First-principles data

1. cubic CaNi4In (F-43m, No. 216), no spin: r2SCAN cell volume per atom 14.1 Å3/atom
2. orthorhombic Rb (rubidium) (Fddd, No. 70): r2SCAN cell volume per atom 97.3 Å3/atom; vs experimental value: Rb (Im-3m): volume 88.56 Å³/atom (90 K, diffraction)
3. monoclinic La2Cu2O5 (P2/c, No. 13): r2SCAN maximum local magnetic moment 0.47 μ_B, Js 0.00 T
4. cubic Sc6Fe14Co8Al (Fm-3m, No. 225): r2SCAN cell volume per atom 13.8 Å3/atom
5. RbLi2Au2 (I4/mmm): r2SCAN formation enthalpy -0.36 eV per atom
6. cubic YAuPb (F-43m, No. 216): r2SCAN formation enthalpy -0.82 eV per atom
7. Ta5WC3 (P31m): PBE cell volume per atom 13.7 Å3/atom
8. triclinic LiMnVO5 (P-1, No. 2): r2SCAN+U total magnetic moment per atom 0.00 μ_B/atom
9. tetragonal Gd2Ni (I4/mcm, No. 140): r2SCAN maximum local magnetic moment 7.35 μ_B, Js 2.52 T, spin polarization ratio at the Fermi energy (absolute value) 33 %, energy gain of the FM state over the most stable alternative spin configuration 45 meV per magnetic atom
10. tetragonal VOF2 (vanadium oxydifluoride) (P4/nmm, No. 129): r2SCAN+U total magnetic moment per atom 0.00 μ_B/atom
11. orthorhombic HClO (hypochlorous acid) (P2_12_12_1, No. 19): HSE06 calculated band gap 4.43 eV
12. orthorhombic Ta2NbN (C222_1, No. 20): r2SCAN D_calc 13.13 g/cm^3, ΔE vs. competing phases 26 meV per atom, atomization energy per atom 7.54 eV per atom, density of states at the Fermi energy 0.40 per eV per atom